DFT results

S$_{2}$TlY (R-3m) by PBE => calculated lowest direct bandgap 2.394 eV
bcc rubidium, +0.8% equibiaxial strain in (111) by r2SCAN => atomic volume 95.9 Å3/atom; vs measured: unstrained Rb (Im-3m): volume 88.14 Å³/atom (77 K, diffraction)
rock-salt zirconium carbide, at a pressure of 6 GPa by MACE-MPA-0 (machine-learned potential) => atomic volume 13.0 Å3/atom; vs measured: ZrC (Fm-3m) at ambient pressure: volume 12.98 Å³/atom (298 K, diffraction)
CaAl2Ge2 (P-3m1) by PBE+D3(BJ) => atomic volume 21.0 Å3/atom; vs measured: volume 21.68 Å³/atom (293 K, diffraction)